Computed values

Crystal  Space group  System  Method  Remark  Result  experimental value
kesterite Cu2ZnGeS4  I-4  -  HSE12s  -  mean electron effective mass 0.22 m_e  -
ScFeC2  No. 129  -  PBEsol  -  net magnetic moment 0.19 μB/atom  -
KNaSr2Cl6  No. 146  (10-10)-plane biaxial strain: -0.8%  LC-ωPBE  -  calculated band gap 12.03 eV  -
Ga2Al2As3Sb  No. 156  -  rSCAN  -  formation energy -0.46 eV/atom  -
NiRhAl2  No. 44  -  MS-PBEl  -  density of states within about 0.2 eV of the Fermi level 0.551 states/eV per atom; mean Fermi velocity 4.341 10⁵ m/s  -
C32H34N2O2S2  No. 2  1.5 GPa  r2SCAN+rVV10  -  volume 8.1 Å³/atom  C32H34N2O2S2 (P-1) at ambient pressure: volume = 9.44 Å³/atom (173 K, diffraction)
MoSe2  Pa-3  -  PBEsol  -  density 7.115 g/cm³; mean distance to the nearest neighbour 2.556 Å; lattice constant a 6.189 Å; mean distance from the Mo site to its 6 nearest neighbours 2.556 Å  MoSe2 (hexagonal, P63/mmc): density = 6.9 g/cm³ (298 K)
Co2Pd3Fe  No. 25  uniaxial [001] strain of -0.5%  AM05  -  volume 12.8 Å³/atom  -
InSc2Al4N7  No. 160  (0001)-plane biaxial strain: -2%  r²SCAN  -  volume 11.9 Å³/atom  -
Fe3Si4  No. 12  moments aligned ferromagnetically  SCAN  -  calculated band gap 0.00 eV  -
LaCu5  F-43m  -  r²SCAN  -  density 8.326 g/cm³; mean distance to the nearest neighbour 2.637 Å; lattice constant a 7.142 Å; mean distance from the La site to its 16 nearest neighbours 2.998 Å  -
ScB4As5  No. 82  -  r²SCAN  -  hole mass (harmonic mean over directions) 0.539 m_e  -
PtMoSe4  C2/m  -  rVV10  -  lowest optical phonon at the zone centre (negative if imaginary) -40.15 cm⁻¹  -
Nb2MoNi  No. 123  -  PET-OMat-S (machine-learned potential)  -  bulk modulus 189 GPa  -
CdZn3S3Se  No. 8  -  N12  without LO-TO splitting  highest zone-center phonon frequency 318 cm-1  -
MnFe2Si  No. 123  -  PET-OMat-S (machine-learned potential)  -  volume 10.8 Å³/atom  MnFe2Si (Fm-3m): volume = 10.92 Å³/atom (diffraction)
Ga3B3As4Bi2  No. 156  uniaxial [11-20] strain of +4.5%  r²SCAN  doubtful: the result may have an error that comes from the set-up or the analysis  longest distance from Ga to its first shell of neighbours 2.454 Å  -
VFeCoRh  Pmmm  -  LDA  -  calculated band gap 0.00 eV  -
VCrPt6  No. 187  -  MACE-MPA-0 (machine-learned potential)  -  formation energy -0.32 eV/atom  -
MoGe2  P6222  +1.5% biaxial strain in the (0001) plane  r²SCAN  -  lattice constant a 4.878 Å; lattice constant c 6.705 Å; density 8.698 g/cm³; mean distance to the nearest neighbour 2.641 Å; shortest distance from Mo to its first shell of neighbours 2.642 Å; longest distance from Mo to its first shell of neighbours 2.817 Å  unstrained MoGe2 (β, MoSi2 type, I4/mmm): density = 8.91 g/cm³ (calculated from X-ray cell)
OsSe2Br12  No. 12  -  rVV10  -  calculated band gap 0.00 eV  -
MgVF6  No. 225  -  r²SCAN  -  density 2.846 g/cm³; mean distance to the nearest neighbour 1.859 Å; lattice constant a 7.615 Å; mean distance from the V site to its 6 nearest neighbours 1.844 Å  -
C4H8N2O4  No. 12  2 GPa  HSE06+D3  -  lattice constant a 8.090 Å; lattice constant b 10.32 Å; density 1.592 g/cm³; mean distance to the nearest neighbour 1.123 Å; shortest distance from N to its first shell of neighbours 1.028 Å; longest distance from N to its first shell of neighbours 1.031 Å  C4H8N2O4 (C2/m): a = 8.205, b = 10.506, c = 4.146 Å (X-ray diffraction, on the paper's own axes)
CsUAuTe3  No. 63  (010)-plane biaxial strain: +2.4%  v2-sregTM  -  calculated band gap 0.00 eV  -